Within PBE+D3(BJ), ordered WS₀.₅Se₁.₅ (P3̄m1, no. 164) (P-3m1 order with 20% unlike pairs) is found to have a volume of 19.2 Å³ per atom.
zinc-blende silver monochloride was studied in RPBE, where its volume equals 30.0 Å³ per atom. In experiments on AgCl (Fm-3m), the volume is 21.33 Å³/atom (diffraction).